crystal, space group, system, observed, method, remark, result
La2W4SiGe3C2, I4mm, -1.6% uniaxial strain along [110], -, rev-vdW-DF2, -, calculated bandgap energy 0.0 eV
MgCdZnS3, "R3m, rhombohedral", "+2% uniaxial strain along [11-20], other dimensions held", -, r²SCAN, -, lowest ω_opt(Γ) (< 0 if imaginary) 46.20 cm-1; mean electronic dielectric constant ε∞ 4.817; n∞ (orientational average) 2.195
Sc2S, "P4/nmm, tetragonal", +1.5% biaxial strain in the (100) plane, -, r²SCAN, -, lowest ω_opt(Γ) (< 0 if imaginary) 109.9 cm-1
NbReS3Se, "P3m1, trigonal", -, -, rVV10, -, incompressibility 51 GPa
Ba5Bi2OS, P4/mmm, -, -, AK13, -, electron effective mass m* 0.51 m_e
RbLiZnSe2, "I-4m2, tetragonal", -, -, r²SCAN, doubtful, hole eff. mass (directional harmonic avg.) 0.677 m_e
Hf5Pt3, "P-4m2, tetragonal", +1% uniaxial strain along [001], -, PET-MAD-S 1.6 (machine-learned potential), -, lowest ω_opt(Γ) (< 0 if imaginary) 52.49 cm-1
SrMgTe2, "R-3m, rhombohedral", on the lattice of CaMgTe2, -, r2SCAN0, -, calculated bandgap energy 3.1 eV
Zr2Zn3Ge, "Pmm2, orthorhombic", -, -, GGA-PBEsol, -, E_f -0.4 eV per atom
HfNb5C3N3, "P3m1, trigonal", -, -, HSE03+SOC, -, calculated bandgap energy 0.0 eV
AgZnVS4, I-4, -, -, GGA-PBEsol, -, stiffness matrix element C44 15.43 GPa; maximum phonon frequency at Γ (simulation cell) 460.2 cm-1; Poisson's ratio from the Hill-averaged bulk and shear moduli 0.328; polycrystalline longitudinal sound velocity 3.571 km s⁻¹; polycrystalline transverse sound velocity 1.807 km s⁻¹; elastic-constant Debye temperature TD 215.8 K
AuMg2GaO4, "I-42m, tetragonal", -, -, MACE-MPA-0 (machine-learned potential), -, volume 13 Å^3/atom
delafossite InCuO2, R-3m, -, -, r²SCAN, -, E_f -1.4 eV per atom
KLiMg3O4, "Cm, monoclinic", -, -, AFQMC, -, cohesive energy 4.539 eV per atom
Rb2YGaBr6, "R-3, rhombohedral", -, -, DD-r2SCANH, -, calculated bandgap energy 5.4 eV
Al8Cu3Ir, "P422, tetragonal", -, -, LDA, -, volume 14 Å^3/atom
1T-TaS2, -, -, TaS2 (Fmm2): volume 35.06 Å³/atom (diffraction), rVV10, -, volume 20 Å^3/atom
TiMo3Se2Te6, P3m1, +1% uniaxial strain along [1-100], -, rVV10, -, volume 26 Å^3/atom
Fr2NbSeI3Cl2, "Cm, monoclinic", -, -, DSH, -, calculated bandgap energy 2.8 eV
TaPd2Pt, P4/mmm, on the lattice of VPd2Pt, -, r2SCAN+SOC, -, calculated bandgap energy 0.0 eV
BaH2CdO2Cl2, P3m1, -, -, GGA-PBEsol, without LO-TO splitting, top zone-centre optical mode 3607 cm-1
Sn4Ge7Si, "P3m1, trigonal", -, -, GFN1-xTB (tight binding), -, incompressibility 61 GPa
Pt2AuZn3, "P4/mmm, tetragonal", at 4.5 GPa, -, HSE, -, DOS within ~0.2 eV of EF 0.196 states/eV per atom
BaAu2Ga2, I4/mmm, +1.5% uniaxial strain along [001], -, GGA-PBEsol, without LO-TO splitting, top zone-centre optical mode 164 cm-1